First-principles data

r2SCAN-L run on ordered MgTe0.75Se0.25 in Pm-3m, #221 finished: volume = 24.5 Å³ per atom
HSE06 run on Ag2AlBTe2Se2 in C2, #5 (remark: doubtful: it includes the strain energy of another functional's geometry) finished: energy of mixing from Ag2AlBSe4 and Ag2AlBTe4 in the I-4 structure = 12.19 meV/atom
GGA-PBEsol run on KZn4Sb3 in P4/mmm, #123 finished: formation energy = -0.11 eV per atom
SCAN run on ordered HgSn0.5Ge0.5P2 in I-4, #82 (remark: doubtful: it includes the strain energy of another functional's geometry) finished: formation energy = 0.02 eV per atom
r2SCAN+rVV10 run on La2CoCuC in P4/mmm, #123 finished: volume = 20.1 Å³ per atom
HSE06 run on BaSrBi2S5 in Cm finished: calculated smallest direct gap = 2.059 eV
HISS run on Ag3BiS4 in I-42m finished: volume = 25.1 Å³ per atom
LAK run on Ti4BN3 in Pm-3m finished: density of states within about 0.2 eV of the Fermi level = 0.341 states/eV per atom
PET-OMat-S (machine-learned potential) run on Ti5C2N3 in P-6m2 finished: lowest optical phonon at the zone centre (negative if imaginary) = 65.59 cm⁻¹
r²SCAN run on BeGeSb2 in I-42d finished: density = 5.318 g/cm³, mean distance to the nearest neighbour = 2.499 Å, lattice constant a = 5.868 Å, lattice constant c = 11.79 Å, mean distance from the Sb site to its 4 nearest neighbours = 2.549 Å
GGA-PBEsol run on LiCuP2 in C2/m, #12, using the LiAuP2 cell parameters finished: calculated band gap = 0.00 eV
MACE-MPA-0 (machine-learned potential) run on Ca4AsSe2Cl in I4/mmm, #139 finished: elastic constant C44 = 22.94 GPa, highest zone-centre vibration of the computed cell = 201.3 cm⁻¹, Poisson's ratio (Hill average) = 0.234, longitudinal speed of sound in a polycrystal = 4.959 km/s, transverse speed of sound in a polycrystal = 2.921 km/s, elastic Debye temperature = 322.8 K
LDA run on Mg2NiCu3 in R-3m finished: density of states within about 0.2 eV of the Fermi level = 0.344 states/eV per atom
r²SCAN run on ordered GeS0.25Se0.25Te0.5 in R3m, #160, ε_biax = -1% in the (0001) plane finished: volume = 25.0 Å³ per atom
r²SCAN run on LiAlSe2 in R-3m finished: hole mass (harmonic mean over directions) = 0.512 m_e
HISS run on Ga2NSb in Pmc21, #26, +2.4% uniaxial deformation along [100], cell otherwise fixed finished: density of states within about 0.2 eV of the Fermi level = 0.092 states/eV per atom, energy relative to the unstrained cell = 5.308 meV/atom, uniaxial stress, positive in tension = 3.736 GPa
LDA run on CsLiZnF6 in P312, #149 (remark: doubtful: it relaxed to a cell whose proportions differ from the given one's by over 8%) finished: formation energy = -2.25 eV per atom
SevenNet-0 (machine-learned potential) run on Hf2SnAs3 in P-4m2, #115 finished: formation energy = -0.60 eV per atom
r²SCAN run on TiAlMoNi in Cmm2, #35 finished: mean distance from Al to its 14 nearest neighbours = 2.808 Å
r²SCAN run on BSi2As in I-42d, #122, ε_biax = -1.5% in the (001) plane finished: calculated band gap = 0.20 eV
GGA-PBEsol run on Ga2O3 in R-3 finished: bulk modulus = 175 GPa [lab value: Ga2O3 (β, C2/m): bulk modulus 185 GPa (298 K, Voigt average of measured single-crystal stiffnesses)]
PET-OMAD-S (machine-learned potential) run on InAlPSb in P-4m2 finished: bulk modulus = 57 GPa
GGA-PBEsol run on Sc3Ir2Ga in P4/mmm, #123 finished: Drude plasma energy (mean over directions) = 3.311 eV, Drude plasma energy (along c) = 3.707 eV, resistivity times mean free path, ρλ (mean over directions) = 20.62 10⁻¹⁶ Ω m², resistivity times mean free path, ρλ (along c) = 18.53 10⁻¹⁶ Ω m²
HSE06 run on ordered ScIn0.75Ga0.25O3 in P-1, #2 finished: calculated band gap = 4.69 eV
AM05 run on Ba2Ag2S2Se in C2/m, #12 finished: hole mass (harmonic mean over directions) = 0.748 m_e
CAM-B3LYP run on AgBiF4 in I41/amd, #141, ε_biax = +2.4% in the (001) plane finished: calculated band gap = 8.18 eV
GGA-PBEsol run on Sr2CdSb2 in Cmc21, -0.5% uniaxial strain along [001] finished: volume = 32.5 Å³ per atom
GGA-PBEsol run on PtAg3 in Pm-3m, #221 finished: volume = 16.1 Å³ per atom
PET-OMAD-S (machine-learned potential) run on A15 V3Ir, ε_biax = +1.2% in the (111) plane finished: energy relative to the unstrained cell = 4.582 meV/atom, mean in-plane stress, positive in tension = 4.624 GPa
r2SCAN+rVV10 run on GeSb2Te4 in R3m, #160, ε_biax = +1% in the (0001) plane finished: strain normal to the (0001) plane = -0.854 %
r2SCAN+SOC run on A15 Ta finished: volume = 18.5 Å³ per atom [lab value: Ta (P-421m): volume 18.44 Å³/atom (295 K, diffraction)]
HSE06 run on KTlAu4Nb2S8 in Pm, #6 (remark: doubtful) finished: mean electron effective mass = 0.70 electron masses